DFT results

## SnCO4 in P4/nbm, No. 125
MACE-MPA-0 (machine-learned potential) results
remark: without LO-TO splitting
top zone-centre optical mode: 920 cm^-1

## BaLaFe2O6 in Fm-3m, -3% uniaxial strain along [111]
DFT-PBE results
density of states within about 0.2 eV of the Fermi energy: 0.326 states/eV per atom
spin polarization ratio near the Fermi energy: -45.04 %
maximum site-projected spin moment: 2.619 μB

## Mo4SSe6Te in Pm, +1.5% uniaxial strain along [010]
PBE+D3(BJ) results
volume per atom: 20 Å³ per atom

## Nb2CO in P3m1
DFT-PBE results
min. optical phonon freq. at Γ (imag. as negative): 127.2 cm^-1

## LuAgV4O12 in P-1, +1% biaxial strain in the (001) plane
DFT-PBEsol results
energy relative to the unstrained structure: 0.851 meV per atom
mean in-plane stress σ∥ (positive = tensile): 0.929 GPa

## TaTiCa2O6 in P4/mmm, No. 123
LAK results
computed VBM–CBM gap: 0.0 eV

## ReSeTe in P-6m2, No. 187
PBE+D3(BJ) results
magnetization M: 0.1 μ_B/atom

## SnMgO2, isolated sheet
DFT-PBE results
computed minimum direct energy gap: 3.158 eV

## CuInO in P4_322, No. 95, at a pressure of 6 GPa
DFT-PBE results
computed VBM–CBM gap: 0.0 eV

## GeSiCSn in P3m1, No. 156, uniaxial strain ε = +2.4% along [0001]
MACE-MPA-0 (machine-learned potential) results
volume per atom: 19 Å³ per atom

## Ge9Si in R3m, -3.6% biaxial strain in the (0001) plane
DFT-PBEsol results
computed VBM–CBM gap: 0.0 eV

## SrAl2Si2 in P-3m1, at 3 GPa
DFT-PBE results
density of states within about 0.2 eV of the Fermi energy: 0.136 states/eV per atom

## MoTi in Cmmm, No. 65
DFT-PBE results
lattice parameter along the a axis: 3.176 Å
lattice constant b: 4.673 Å
cell parameter along the c axis: 4.301 Å
crystallographic density Dx: 7.481 g/cc
mean distance to the closest neighbouring atom: 2.674 Å

## rutile (TiO2), biaxially strained by -1.5% in the (001) plane
PET-OMat-S (machine-learned potential) results
remark: without LO-TO splitting
top zone-centre optical mode: 795 cm^-1
expt.: unstrained TiO2 (rutile, P42/mnm): highest zone-centre phonon = 826 cm⁻¹ (Raman)

## CuH in P6_3mc, No. 186
rSCAN results
computed minimum direct energy gap: 1.742 eV

## MgZn3Te4 in Amm2, +1.5% biaxial strain in the (001) plane
PBE+D3(BJ) results
volume per atom: 30 Å³ per atom